{"compound": "MgBr2 (magnesium bromide)", "space_group": "P-3m1, #164", "method": "r2SCAN0", "lattice constant a [Å]": 3.845, "lattice constant c [Å]": 6.522, "experiment": "a = 3.81, c = 6.26 Å (powder X-ray diffraction)"}
{"compound": "Nd3Ga3Ge2O10S3", "space_group": "P-62c", "method": "RPBE", "lattice constant a [Å]": 10.300, "lattice constant c [Å]": 7.485, "experiment": "a = 10.016, c = 7.337 Å (hexagonal, single crystal)"}
{"compound": "LaFe4Sb12", "space_group": "Im-3, #204", "method": "RPBE", "lattice constant a [Å]": 9.261, "experiment": "a = 9.139 Å"}
{"compound": "LuCo3", "space_group": "R-3m, #166", "method": "MS2", "lattice constant a [Å]": 4.870, "lattice constant c [Å]": 23.830, "experiment": "a = 4.955, c = 24.101 Å (PuNi3 type, X-ray diffraction)"}
{"compound": "hexagonal cadmium selenide", "method": "AM05", "lattice constant a [Å]": 4.318, "lattice constant c [Å]": 7.044, "experiment": "a = 4.3, c = 7.02 Å (hexagonal, single crystal)"}
{"compound": "TbIG (terbium iron garnet)", "method": "vdW-DF2", "lattice constant a [Å]": 12.660, "experiment": "a = 12.436 Å (garnet, 298 K)"}
{"compound": "Sc5Ge3", "space_group": "P63/mcm, #193", "method": "vdW-DF3-opt2", "lattice constant a [Å]": 7.902, "lattice constant c [Å]": 5.846, "experiment": "a = 7.939, c = 5.883 Å (Mn5Si3 type, x-ray diffraction)"}
{"compound": "TiAl3-type TaPd3", "method": "revPBE", "lattice constant a [Å]": 3.945, "lattice constant c [Å]": 8.106, "experiment": "a = 3.88, c = 7.978 Å (D022)"}
{"compound": "AgBiP2Se6", "space_group": "R-3, #148", "method": "r²SCAN", "lattice constant a [Å]": 6.709, "lattice constant c [Å]": 41.802, "experiment": "a = 6.644, c = 39.636 Å (powder X-ray diffraction)"}
{"compound": "triclinic thallium antimony sulfide", "method": "revPBE+D3", "remark": "D3 may have made this false", "lattice constant a [Å]": 6.288, "lattice constant b [Å]": 6.417, "lattice constant c [Å]": 11.909, "cell angle α [degrees]": 102.20, "cell angle β [degrees]": 99.28, "cell angle γ [degrees]": 103.53, "experiment": "a = 6.123, b = 6.293, c = 11.838 Å (on the paper's own axes)"}
{"compound": "CdCl2-type cobalt(II) chloride", "space_group": "R-3m, #166", "method": "r2SCAN+U+rVV10", "lattice constant a [Å]": 3.555, "lattice constant c [Å]": 17.177, "experiment": "a = 3.54 Å (CdCl2 type)"}
{"compound": "Fe2GeO4", "space_group": "Fd-3m", "method": "optB86b-vdW", "lattice constant a [Å]": 8.392, "experiment": "a = 8.405 Å (8 K, synchrotron X-ray powder diffraction)"}